First-principles data

With RPBE, we obtain for CrHf4N5 in #87 (under biaxial strain of -3% in the (001) plane) a net spin moment of 0.00 μB/atom.
Calculations on anatase-type ZrO2 with rSCAN (remark: doubtful: it includes the strain energy of another functional's geometry) yield a formation energy from the elements of -3.77 eV per atom. In the lab, ZrO2 (phase not stated) shows a formation enthalpy of -1101.3 kJ/mol (298 K).
Calculations on SiSn in #160 (under biaxial strain of -0.5% in the (0001) plane) with PBE yield an electronic density of states near the Fermi level (within about 0.2 eV) of 0.102 states/eV per atom and an avg. in-plane stress (+ = tension) of -0.566 GPa.
Calculations on Pt2Co3Fe3 in #47 with MACE-MPA-0 (machine-learned potential) yield a formation energy from the elements of -0.10 eV per atom.
Calculations on Fe2CoZn in P4/mmm with PET-OMat-S (machine-learned potential) (remark: without LO-TO splitting) yield a maximum zone-center phonon frequency (no LO-TO splitting) of 273 1/cm.
With PBE+D3(BJ), we obtain for SnSSe in #186 (under biaxial strain of -1.5% in the (0001) plane) a strain energy per atom of 4.776 meV/atom and an avg. in-plane stress (+ = tension) of -2.129 GPa.
With PBEsol, we obtain for NbO2 in Fm-3m (at 6 GPa) a unit-cell parameter a of 4.911 angstrom, a density ρ of 7.005 g/cc, an avg. NN distance r_NN of 2.126 angstrom and a mean distance between the niobium site and the 8 closest atoms of 2.126 angstrom. As measured, NbO2 (I41/a) at ambient pressure has a density of 5.9 g/cm³ (single crystal, 293 K).
With PBE+D3(BJ), we obtain for ZnMgO2 in #166 (under biaxial strain of +2.4% in the (0001) plane) a calculated min. direct gap of 2.799 eV. When ZnMgO2 (alloy, P63mc) is measured, the band gap is 4.5 eV (film).
Calculations on Ga4TeSe3 in #156 (under biaxial strain of -0.5% in the (0001) plane) with GW (G0W0@PBE) yield a calculated band gap of 1.34 eV.
With PET-MAD-S 1.6 (machine-learned potential), we obtain for Nb4TiN5 in #71 a volume of 10.5 Å3/atom.
With HSE06, we obtain for BiSbSe2Te in #160 a calculated band gap of 0.69 eV. Measurements on BiSbSe2Te (alloy, R-3m) find a band gap of 0.16 eV (300 K, onset of infrared transmittance).
Calculations on Mn2CaBaO6 in #123 (under biaxial strain of +1.5% in the (001) plane) with PBE (remark: not the ground state) yield a maximum local spin moment of 2.449 μB, a strain energy per atom of 4.671 meV/atom and an avg. in-plane stress (+ = tension) of 4.020 GPa.
Calculations on MoCrN2 in #25 with PBEsol yield a lowest ω_opt(Γ) (< 0 if imaginary) of 185.9 1/cm.
Calculations on RuTiPb2O6 in #87 with SevenNet-0 (machine-learned potential) yield a volume of 12.5 Å3/atom.
Calculations on heazlewoodite (Ni3S2) (+3% equibiaxial strain in (0001), other strain components zero) with rev-vdW-DF2 yield a calculated band gap of 0.00 eV. As measured, unstrained Ni3S2 (R32) has a band gap of 0 eV (a metal, no gap).
With SevenNet-0 (machine-learned potential), we obtain for α-cristobalite GeO2 in #92 ([110] axis strained uniaxially by +1%) a volume of 15.8 Å3/atom. Experiment gives unstrained GeO2 (P42/mnm) a volume of 9.26 Å³/atom (diffraction).
With PET-OMAD-S (machine-learned potential), we obtain for GeCP2H5I3 in #38 (remark: doubtful: it relaxed to a cell whose proportions differ from the given one's by over 8%) a lowest ω_opt(Γ) (< 0 if imaginary) of -688.2 1/cm.
With PBEsol, we obtain for BAlN2 in #115 a K_0 of 269 GPa.
Calculations on WMoO6 in P4mm (+2% biaxial strain in the (001) plane, other dimensions held) with r2SCAN yield a calculated band gap of 0.42 eV.
Calculations on Al3In2P2As3 in #44 with PET-MAD-S 1.6 (machine-learned potential) yield a volume of 24.0 Å3/atom.
With PBE, we obtain for Mn2PBr in Cm (+1% uniaxial strain along [100]) a longest P–X distance (X = first-shell neighbor) of 2.477 angstrom and an average transverse strain of -0.257 %.
With HSE06@PBE, we obtain for PbSb2O6 in #162 (under biaxial strain of +2.4% in the (10-10) plane) a calculated band gap of 3.33 eV. Experimentally, unstrained PbSb2O6 (P-31m) has a band gap of 3.54 eV (powder, UV-vis diffuse reflectance).
Calculations on VWO5 in I4mm (at 6 GPa) with LDA yield a volume of 15.5 Å3/atom.
With CHGNet 0.3.0 (machine-learned potential), we obtain for PdPtFeCr in #25 a volume of 13.7 Å3/atom.